Simulation summary

At the r²SCAN level, brannerite-type zinc metavanadate shows a volume of 11.1 Å³/atom. In the lab, ZnV2O6 (C2) shows a volume of 11.07 Å³/atom (diffraction). At the r²SCAN level, the (0001) surface of NaMgHf2AuB5 (P-3m1) shows a work function of 3.30 eV. At the r2SCAN+rVV10 level, BaSc2Se4 (Pnma) shows a formation energy of -2.14 eV/atom. According to r²SCAN, a (151) slab of orthorhombic RbMo2O6 (Cmmm) has a surface energy of 0.52 J/m2. At the r2SCAN+rVV10 level, monoclinic InGa2Sb3 (Cc) shows a formation energy of -0.20 eV/atom. At the HSE level, monoclinic Li2LaSiN3 (C2/m) shows a calculated least direct gap of 2.38 eV and a calculated band gap with spin-orbit coupling of 2.38 eV. At the r2SCAN+rVV10 level, tetragonal Pt2NiAl (P4/mmm) shows a volume of 13.4 Å³/atom. At the r²SCAN level, a (101) slab of L10 platinum manganese shows an adsorption energy of H by r2SCAN of -0.58 eV, an adsorption energy of S by r2SCAN of -1.79 eV and an adsorption energy of H less that of S by r2SCAN of 1.21 eV. According to r2SCAN+rVV10, monoclinic MnIn16Ga18SiAs36 (Pm) has a shear modulus of 36 GPa and a Young's modulus of 91 GPa. According to r²SCAN, a (0001) slab of hexagonal NaAlSi (P63/mmc) has an ionization energy of 2.45 eV. According to r2SCAN+rVV10, Bi31ScAs16S32 (Pm) (no spin) has a density of 7.09 g/cm³ and a cohesive energy of 3.21 eV/atom. At the r²SCAN level, a (101) slab of tetragonal HfNi14Al (P4/mmm) (remark: on the HfNi7 side of (101), with the saddle 0.60 eV below the gas) shows a barrier to splitting gaseous NH3 in r2SCAN of 0.00 eV.